First-principles data

Task: estimate the r²SCAN result for aluminum-site germanium (Ge<sub>Al</sub>) in MoSi2-type AlCr<sub>2</sub> (1 in every 9 substituted).
Answer: DOS near E<sub>F</sub> (about ±0.4 eV) 0.714 states/eV per atom

Task: estimate the OFR2 result for Co2B (I4/mcm).
Answer: DOS near E<sub>F</sub> (about ±0.4 eV) 0.896 states/eV per atom, spin polarization near the Fermi level -52.36 % and largest atomic spin magnetic moment 1.172 Bohr magnetons
Measurements on it find an ordered moment of 0.81 μB (single crystal, for Co, magnetometry).

Task: estimate the OFR2 result for a neutral nitrogen vacancy (V<sub>N</sub>) in rock-salt neptunium mononitride (32-site supercell).
Answer: DOS near E<sub>F</sub> (about ±0.4 eV) 1.755 states/eV per atom, spin polarization near the Fermi level 63.85 %, total magnetic moment per cell 43.78 Bohr magnetons and largest atomic spin magnetic moment 2.846 Bohr magnetons

Task: estimate the rev-vdW-DF2 result for Hf<sub>2</sub>Cr<sub>2</sub>C<sub>3</sub> (R3m).
Answer: DOS near E<sub>F</sub> (about ±0.4 eV) 0.534 states/eV per atom and largest atomic spin magnetic moment 0.000 Bohr magnetons